Calculated properties

wurtzite ZnSe [P63mc] by LDA -> volume 21.5 Å3/atom [lab value: volume 22.39 Å³/atom (diffraction)]
monoclinic Ca1 F6 Hf1 [C2/m, No. 12] by r2SCAN -> volume 19.2 Å3/atom
orthorhombic Hf3 In1 [Fmmm, No. 69] by HSE06 -> volume 22.1 Å3/atom
tetragonal Au1 Li4 [I4/mmm, No. 139] by HSE06 -> volume 17.4 Å3/atom
Ba6Cu2AuBi3 [Immm] by HSE06 -> volume 36.5 Å3/atom
orthorhombic Ag1 Au1 Cu1 Sb1 Te4 [P222, No. 16] by PBEsol+D3(BJ) -> volume 24.3 Å3/atom
post-perovskite magnesium metagermanate [Cmcm, No. 63], +0.75% uniaxial deformation along [010] by r2SCAN -> volume 9.1 Å3/atom [lab value: unstrained MgGeO3 (C2/c): volume 10.88 Å³/atom (293 K, diffraction)]
NbW3Mo6 [Amm2] by PET-OMat-S (machine-learned potential) -> volume 16.1 Å3/atom
hexagonal Nb4 S1 Se3 [P-6m2, No. 187], at p = 15 GPa by HSE06 -> volume 15.7 Å3/atom
cubic Cu4 Ga1 Sc1 [F-43m, No. 216] by HSE12s -> volume 14.1 Å3/atom
cubic Ca1 Zn1 [Pm-3m, No. 221] by PET-OMat-S (machine-learned potential) -> volume 25.1 Å3/atom
tetragonal Ru2 Sc1 Zr1 [P4/mmm, No. 123] by OFR2 -> volume 16.6 Å3/atom
monoclinic Co1 Cr1 Cu2 O4 [C2/m, No. 12], (001) plane strained biaxially by -1.2% by r2SCAN -> volume 10.1 Å3/atom
monoclinic Mo1 Se4 W1 [Cm, No. 8] by r2SCAN+D3(BJ) -> volume 20.5 Å3/atom
orthorhombic Hf1 In1 Ti2 [Pmmm, No. 47] by rev-vdW-DF2 -> volume 19.3 Å3/atom
MoNi2Al [P4/mmm] by PBEsol -> volume 12.2 Å3/atom